{"compound": "B3 beryllium telluride", "method": "rVV10", "bulk modulus B_0 [GPa]": 56, "lab value": "bulk modulus 66.8 GPa"}
{"compound": "β-potassium sulfate", "method": "BEEF-vdW", "bulk modulus B_0 [GPa]": 29}
{"compound": "LiAlSi2O6", "space_group": "No. 15", "method": "PBE0", "bulk modulus B_0 [GPa]": 144, "lab value": "bulk modulus 117 GPa (spodumene, Reuss average from single-crystal elastic constants)"}
{"compound": "RbCaF3", "space_group": "Pm-3m", "method": "B3LYP", "bulk modulus B_0 [GPa]": 49, "lab value": "bulk modulus 50.33 GPa (perovskite, 298 K, adiabatic, ultrasonic pulse)"}
{"compound": "cubic titanium carbide", "method": "r2SCAN+rVV10", "bulk modulus B_0 [GPa]": 267, "lab value": "bulk modulus 240 GPa"}
{"compound": "tetragonal zircon BiVO4", "space_group": "I41/amd", "method": "optB88-vdW", "bulk modulus B_0 [GPa]": 118, "lab value": "BiVO4 (C2/c): bulk modulus 150 GPa"}
{"compound": "eitelite Na2Mg(CO3)2", "method": "rev-vdW-DF2", "bulk modulus B_0 [GPa]": 72, "lab value": "bulk modulus 68.6 GPa (single crystal, synchrotron single-crystal XRD in a diamond-anvil cell)"}
{"compound": "α-bismuth", "method": "PBE0, Reuss's bound, as under hydrostatic pressure", "bulk modulus B_0 [GPa]": 27, "lab value": "bulk modulus 31.5 GPa (298 K, isothermal)"}